First-principles data

Experiment gives LuVO4 (I41/amd) a volume of 12.80 Å³/atom (298 K, diffraction). Calculations on zircon-type LuVO4 (I41/amd) with MACE-MPA-0 (machine-learned potential) yield a volume per atom of 13.2 Å3/atom. Calculations on orthorhombic Pt₅ZnAl₂ (#65) with r2SCAN yield a volume per atom of 14.5 Å3/atom. With PBEsol, we obtain for orthorhombic Co₃Ni (#59) a volume per atom of 10.4 Å3/atom. Calculations on rhombohedral Ga₂AlB₂As₅ (#160) with PET-OMAD-S (machine-learned potential) yield a volume per atom of 18.9 Å3/atom. Calculations on BeCdPb2As4 (I-42m) with PBEsol yield a volume per atom of 26.0 Å3/atom. With optB88-vdW, we obtain for orthorhombic Pb₃CdS₄ (#44) a volume per atom of 26.6 Å3/atom. With rVV10, we obtain for monoclinic As₂SeSBr₂ (#6) a volume per atom of 26.6 Å3/atom. Calculations on monoclinic Sn₃Si₃Ge₈ (#8) with MACE-MPA-0 (machine-learned potential) yield a volume per atom of 24.8 Å3/atom.